Simulation summary

Calculations on ZrRhSb (space group F-43m) with Boltzmann equation in the hybrid HSE06 yield a relative coherence contribution to the lattice thermal conductivity at room temperature (BTE, HSE06) of 0.26 %, a HSE06 Boltzmann-transport lattice thermal conductivity anisotropy (highest/lowest direction) at room temperature of 1.00, a min. principal κL (300 K, BTE, HSE06) of 22.26 W/mK, a HSE06 mean relative line width of the phonon modes at room temperature from the Peierls-Boltzmann equation of 0.29 % and an average lattice thermal conductivity at room temperature (HSE06) of 22.26 W/mK.
Calculations on zinc-blende BePo (space group F-43m) with Boltzmann equation in the hybrid HSE06 yield a relative coherence contribution to the lattice thermal conductivity at room temperature (BTE, HSE06) of 0.22 %, a HSE06 Boltzmann-transport lattice thermal conductivity anisotropy (highest/lowest direction) at room temperature of 1.00, a min. principal κL (300 K, BTE, HSE06) of 57.27 W/mK, a HSE06 mean relative line width of the phonon modes at room temperature from the Peierls-Boltzmann equation of 0.51 % and an average lattice thermal conductivity at room temperature (HSE06) of 57.3 W/mK.
Calculations on ordered Mg0.2Cd0.8O (space group P3m1) with Boltzmann equation in the hybrid HSE06 yield a relative coherence contribution to the lattice thermal conductivity at room temperature (BTE, HSE06) of 2.53 %, a HSE06 Boltzmann-transport lattice thermal conductivity anisotropy (highest/lowest direction) at room temperature of 2.06, a min. principal κL (300 K, BTE, HSE06) of 6.50 W/mK, a HSE06 mean relative line width of the phonon modes at room temperature from the Peierls-Boltzmann equation of 1.07 % and an average lattice thermal conductivity at room temperature (HSE06) of 11.1 W/mK.
Calculations on InAsTe3 (space group P21/m) with Boltzmann equation in the hybrid HSE06+D3 (remark: relaxed again to a c axis 7% shorter than its try's) yield a relative coherence contribution to the lattice thermal conductivity at room temperature (BTE, HSE06) of 12.21 % and a HSE06 mean relative line width of the phonon modes at room temperature from the Peierls-Boltzmann equation of 3.21 %.
Calculations on BaY2O4 (space group Pnma) with Boltzmann equation in the hybrid HSE06 yield a relative coherence contribution to the lattice thermal conductivity at room temperature (BTE, HSE06) of 7.97 %, a ratio of the largest to the smallest principal lattice thermal conductivity at room temperature calculated with the HSE06 hybrid functional of 2.62, a smallest principal value of the lattice thermal conductivity tensor at room temperature (HSE06) of 3.10 W/mK, a mean relative phonon linewidth at room temperature (HSE06) of 2.3 % and an average κL at room temperature (HSE06, BTE) of 4.97 W/mK. Experimentally, it has a thermal conductivity of 3.9 W/(m K) (polycrystal, 88% dense, 298 K, laser flash with Neumann-Kopp heat capacity).
With Boltzmann equation in the hybrid HSE06, we obtain for Cu2HgGeTe2Se2 (space group C2) a relative coherence contribution to the lattice thermal conductivity at room temperature (BTE, HSE06) of 4.48 % and a HSE06 mean relative line width of the phonon modes at room temperature from the Peierls-Boltzmann equation of 3.33 %.
With Boltzmann equation in the hybrid HSE06, we obtain for CaAlSiO4F (space group C2/c) a relative coherence contribution to the lattice thermal conductivity at room temperature (BTE, HSE06) of 9.07 %, a HSE06 Boltzmann-transport lattice thermal conductivity anisotropy (highest/lowest direction) at room temperature of 1.65, a min. principal κL (300 K, BTE, HSE06) of 5.40 W/mK, a mean relative phonon linewidth at room temperature (HSE06) of 1.9 % and an average lattice thermal conductivity at room temperature (HSE06) of 7.27 W/mK.
With Boltzmann equation in the hybrid HSE06, we obtain for LaY3Sc4O12 (space group Pm) a relative coherence contribution to the lattice thermal conductivity at room temperature (BTE, HSE06) of 22.96 %, a HSE06 Boltzmann-transport lattice thermal conductivity anisotropy (highest/lowest direction) at room temperature of 1.20, a min. principal κL (300 K, BTE, HSE06) of 2.46 W/mK, a HSE06 mean relative line width of the phonon modes at room temperature from the Peierls-Boltzmann equation of 3.88 %, an average κL at room temperature (HSE06, BTE) of 2.73 W/mK and an average lattice thermal conductivity at room temperature for a grain size of 20 nm (HSE06) of 1.62 W/mK.
Calculations on CaZr(AsO4)2 (space group I-4m2) with Boltzmann equation in the hybrid HSE06 yield a relative coherence contribution to the lattice thermal conductivity at room temperature (BTE, HSE06) of 4.38 %, a HSE06 Boltzmann-transport lattice thermal conductivity anisotropy (highest/lowest direction) at room temperature of 1.49, a min. principal κL (300 K, BTE, HSE06) of 7.24 W/mK, a HSE06 mean relative line width of the phonon modes at room temperature from the Peierls-Boltzmann equation of 1.57 % and an average lattice thermal conductivity at room temperature (HSE06) of 8.4 W/mK.
With Boltzmann equation in the hybrid HSE06, we obtain for CaScAlSiO6 (space group P21/c) a relative coherence contribution to the lattice thermal conductivity at room temperature (BTE, HSE06) of 14.61 %, a HSE06 Boltzmann-transport lattice thermal conductivity anisotropy (highest/lowest direction) at room temperature of 1.57, a min. principal κL (300 K, BTE, HSE06) of 4.08 W/mK, a mean relative phonon linewidth at room temperature (HSE06) of 1.7 % and an average κL at room temperature (HSE06, BTE) of 4.93 W/mK.
Calculations on Lu2NiMnO6 (space group P21/c) with Boltzmann equation in the hybrid HSE06 yield a relative coherence contribution to the lattice thermal conductivity at room temperature (BTE, HSE06) of 6.15 % and a HSE06 mean relative line width of the phonon modes at room temperature from the Peierls-Boltzmann equation of 1.85 %.
With Boltzmann equation in the hybrid HSE06, we obtain for MgZnTi2O6 (space group R3) a relative coherence contribution to the lattice thermal conductivity at room temperature (BTE, HSE06) of 10.00 %, a HSE06 Boltzmann-transport lattice thermal conductivity anisotropy (highest/lowest direction) at room temperature of 1.18, a min. principal κL (300 K, BTE, HSE06) of 5.30 W/mK, a HSE06 mean relative line width of the phonon modes at room temperature from the Peierls-Boltzmann equation of 2.80 % and an average lattice thermal conductivity at room temperature (HSE06) of 5.93 W/mK.
Calculations on monoclinic wolframite ScNbO4 with Boltzmann equation in the hybrid HSE06 yield a relative coherence contribution to the lattice thermal conductivity at room temperature (BTE, HSE06) of 5.98 %, a HSE06 Boltzmann-transport lattice thermal conductivity anisotropy (highest/lowest direction) at room temperature of 1.83, a min. principal κL (300 K, BTE, HSE06) of 5.90 W/mK, a mean relative phonon linewidth at room temperature (HSE06) of 1.8 % and an average lattice thermal conductivity at room temperature (HSE06) of 8.5 W/mK.
With Boltzmann equation in the hybrid HSE06, we obtain for Mg4CdTe5 (space group R3m) a relative coherence contribution to the lattice thermal conductivity at room temperature (BTE, HSE06) of 0.85 %, a HSE06 Boltzmann-transport lattice thermal conductivity anisotropy (highest/lowest direction) at room temperature of 1.61, a min. principal κL (300 K, BTE, HSE06) of 5.64 W/mK, a HSE06 mean relative line width of the phonon modes at room temperature from the Peierls-Boltzmann equation of 1.01 % and an average lattice thermal conductivity at room temperature (HSE06) of 7.9 W/mK.
With Boltzmann equation in the hybrid HSE06, we obtain for CuV2O6 (space group P-1) a relative coherence contribution to the lattice thermal conductivity at room temperature (BTE, HSE06) of 9.88 % and a HSE06 mean relative line width of the phonon modes at room temperature from the Peierls-Boltzmann equation of 3.13 %.
Calculations on tetragonal spinel CuCr2O4 with Boltzmann equation in the hybrid HSE06 yield a relative coherence contribution to the lattice thermal conductivity at room temperature (BTE, HSE06) of 7.04 % and a HSE06 mean relative line width of the phonon modes at room temperature from the Peierls-Boltzmann equation of 2.20 %.